How well do first-principles methods describe C16H24Cl2N2O4 (P-1)?

Volume: experiment: 8.71 Å³/atom (100 K, diffraction) | calculated: r2SCAN+D3(BJ) 8.459 Å³/atom; HSE06+D3 8.698 Å³/atom; r2SCAN+D3(BJ)-ATM 8.561 Å³/atom; r2SCAN+rVV10 8.38 Å³/atom; rVV10 8.528 Å³/atom; PET-OMAD-S+D3(BJ) (machine-learned potential) 8.303 Å³/atom